formula	symmetry	functional	volume [Å3/atom]	experiment
Ta	Im-3m	HSEsol	17.6	volume = 18.06 Å³/atom (diffraction)
rhodium triantimonide	No. 204	AM05	24.7	volume = 24.59 Å³/atom (diffraction)